Calculated properties

PET-MAD-S 1.6 (machine-learned potential) gives In₂ZnLi (R3̄m, No. 166) an enthalpy of formation of -0.08 eV atom⁻¹. rVV10 predicts that MoTa₃C₄ (I4/mmm, No. 139) has a density of states within about 0.2 eV of the Fermi energy of 0.407 states/eV per atom. r2SCAN meta-GGA predicts that BiTe (Fm3̄m, No. 225) ((001) plane strained biaxially by -0.75%) has a mean atomic volume of 33.4 Å3/atom. When unstrained BiTe (Fm-3m) is measured, the volume is 33.85 Å³/atom (diffraction). PET-OMAD-S+D3(BJ) (machine-learned potential) predicts that C₁₂H₁₆ZnN₂S₈ (C2/m, No. 12) has a frequency of the lowest Γ-point optical mode (negative values denote imaginary frequencies) of 20.70 cm⁻¹. GGA-PBEsol predicts that Zn₃MgSe₄ (P4̄m2, No. 115) (remark: without LO-TO splitting) has a highest phonon wavenumber at q = 0 (without LO–TO splitting) of 329 cm⁻¹. rev-vdW-DF2 gives TaMoS₂Se₂ (P6̄m2, No. 187) (+1.6% biaxial strain in (0001), no Poisson relaxation) a density of states within about 0.2 eV of the Fermi energy of 0.500 states/eV per atom, a strain energy of 6.924 meV per atom and a mean in-plane stress σ_∥ (positive = tensile) of 3.532 GPa. PET-OMAD-S+D3(BJ) (machine-learned potential) gives Ga₃In₃NP₄As (P1, No. 1) ((010) plane strained biaxially by +0.75%) a strain energy of 0.956 meV per atom and a mean in-plane stress σ_∥ (positive = tensile) of 1.011 GPa. OFR2 predicts that Pt5Cu (P4/mmm) has a mean atomic volume of 14.5 Å3/atom. DFT-LDA predicts that NbZrO₄ (R3̄m, No. 166) has a mean atomic volume of 10.3 Å3/atom. r2SCAN+D3(BJ) predicts that gray As ((0001) plane strained biaxially by -2.4%) has a strain energy of 8.312 meV per atom and a mean in-plane stress σ_∥ (positive = tensile) of -2.047 GPa. MACE-MPA-0 (machine-learned potential) gives BiSnPd₂Au (P3m1, No. 156) a frequency of the lowest Γ-point optical mode (negative values denote imaginary frequencies) of 44.61 cm⁻¹. HSE06 hybrid DFT predicts that In3BiO7 (Cmcm) (remark: doubtful: it includes the strain energy of another functional's geometry) has an enthalpy of formation of -1.27 eV atom⁻¹. DFT-LDA gives NbLi₂F₆ (P312, No. 149) a density of states within about 0.2 eV of the Fermi energy of 1.335 states/eV per atom. BEEF-vdW gives CaPb₂NP (P4/mmm, No. 123) a mean atomic volume of 24.1 Å3/atom. GGA-PBEsol predicts that GaIn₃P₄ (Amm2, No. 38) ((001) plane strained biaxially by +2.25%) has an electron band mass of 0.05 mₑ. MS-PBEl predicts that RhCoZrMg (P4̄2m, No. 111) has a density of states within about 0.4 eV of the Fermi energy of 0.397 states/eV per atom.